Simulation summary

Compound  Space group  System  Theory  Remark  Result  measured
CrSBr  Pmmn  sheet, 1 layer  rVV10  -  largest spin moment on one atom 2.691 μB  -
tetragonal Li3Cl2I  I4/mmm  -  LDA  -  computed smallest direct gap 4.667 eV  -
MgSnI4Br2  -  2D form  PBE+D3  -  ionization potential 6.57 eV  -
ceria (CeO2)  -  N at the O position (NO), site fraction 1/16  PBE  -  substitution energy 5.43 eV  -
4H-tin disulfide  -  2D form, 2-layer  LDA  -  ionization potential 6.93 eV  SnS2 (P-3m1): ionisation energy 6.44 eV (single crystal, 300 K, slight surface contamination, possible band bending, XPS)
tetragonal CaLi2  I4/mmm  (100)-oriented surface, 9.5 Å thick  PBE  -  work function 2.99 eV  -
CoPt2Al2  Imm2  -  PBE  -  volume 14.1 Å³ per atom  -
B1 zinc oxide  -  -  PBEsol  -  volume 9.7 Å³ per atom  ZnO (P63mc): volume 11.90 Å³/atom (298 K, diffraction)
cubic Zn3CdSe4  P-43m  -  PBE  -  energy of formation -0.67 eV per atom  -
trigonal TaMoSSe3  P3m1  neutral Mo vacancy (VMo), 24 atoms per supercell, pure elements as reference  SevenNet-l3i5 (machine-learned potential)  doubtful: it includes the strain energy of another functional's geometry  defect formation energy 4.16 eV  -
orthorhombic TiPdSi2  Pmc21  (010)-oriented surface, 14.3 Å thick  LDA  -  density of states within about 0.2 eV of the Fermi level 0.600 states/eV per atom  -
rhombohedral CdZn4S4Te  R3m  (010)-oriented surface, 8.0 Å thick  PBE  -  mean distance to the nearest neighbour 2.356 Å; distance between the film's outermost nuclei 7.226 Å; shortest distance between two atoms 2.271 Å  -
orthorhombic Hf4ZrC5  Immm  -  r2SCAN  -  density of states within about 0.4 eV of the Fermi level 0.129 states/eV per atom  -
hexagonal MoN (molybdenum mononitride)  P63/mmc  C at the N position (CN), site fraction 1/16  PBE  -  density of states within about 0.4 eV of the Fermi level 0.424 states/eV per atom  -
monoclinic Si3GeC2O4  C2  2D form, 1 monolayer  PBE+D3(BJ)  -  energy of formation -1.34 eV per atom  -
HfZr3O8  Pmm2  Y substituting for Zr (site 2 of 2), 1 in 6  r2SCAN  -  computed widest gap near the Fermi level 4.459 eV; computed gap between filled and empty levels 0.000 eV  -
trigonal SnGe2  P-3m1  -  PET-OMat-S (machine-learned potential)  -  energy of formation 0.04 eV per atom  -
trigonal HfZrSe2Te2  P-3m1  Ti at the Hf position (TiHf), site fraction 1/4  vdW-DF  doubtful: it includes the strain energy of another functional's geometry  substitution energy 0.41 eV  -
trigonal ZrHfS2Se2  P-3m1  As at the S position (AsS), site fraction 1/8  PBE+D3(BJ)  -  substitution energy 2.53 eV  -
TiPN3  Amm2  -  HSE06  -  computed widest gap near the Fermi level 1.737 eV; computed gap between filled and empty levels 1.737 eV  -
Mg2Pt3O8  R-3m  (0001) surface, 14.5 Å film  PBEsol  -  mean distance to the nearest neighbour 2.011 Å; distance between the film's outermost nuclei 11.94 Å; shortest distance between two atoms 1.919 Å  -
trigonal TiSiC2  P3m1  neutral C vacancy (VC) (next to 3 Si and 1 Ti), 36 atoms per supercell, pure elements as reference  PBE  doubtful: it includes the strain energy of another functional's geometry  defect formation energy 2.42 eV  -
In2PSb  P3m1  -  MACE-MPA-0 (machine-learned potential)  -  elastic constant C44 17.93 GPa; Poisson's ratio (Hill average) 0.326; Vickers hardness (empirical estimate) 2.958 GPa; longitudinal speed of sound in a polycrystal 3.862 km/s; transverse speed of sound in a polycrystal 1.961 km/s; elastic Debye temperature 207.9 K  -
tetragonal BaPbSn2O6  I-42m  Ta at the Sn position (TaSn), site fraction 1/6  PBE  -  lattice constant a 5.882 Å; lattice constant c 8.436 Å; mean distance from the doped site to its 6 nearest neighbours 2.015 Å; change in volume per atom 1.566 %  -
alpha-tellurium dioxide  -  (001)-oriented surface, 9.3 Å thick  HSE06@PBE  -  computed band gap 3.83 eV  bulk TeO2 (α, P41212): optical gap 3.75 eV
rhombohedral VTaC2  R-3m  neutral Ta vacancy (Vac_Ta), 28 atoms per supercell  r2SCAN+rVV10  -  density of states within about 0.4 eV of the Fermi level 0.358 states/eV per atom  -
trigonal Mg2ZnSTe2  P3m1  (11-20)-oriented surface, 8.7 Å thick  PBE+D3(BJ)  -  ionization potential 5.67 eV  -
BP  -  (10-10) film, about 8 Å thick, with Al for the outermost B  PBEsol  -  work function 4.17 eV  -
monoclinic Mn2P2As3Br2Cl  Cm  -  PBE  -  net moment 0.86 μB per atom  -
monoclinic W2SSe3  P2/m  -  PBE+D3(BJ)  -  volume 19.2 Å³ per atom  -
L12 Ni3Fe  Pm-3m  (111) surface, 6.1 Å film  PBE  -  surface energy 2.02 J/m²  -
ferroelectric orthorhombic hafnium oxide  -  (100)-oriented surface, 5.2 Å thick  optB86b-vdW  doubtful: it includes the strain energy of another functional's geometry  surface energy 1.60 J/m²  -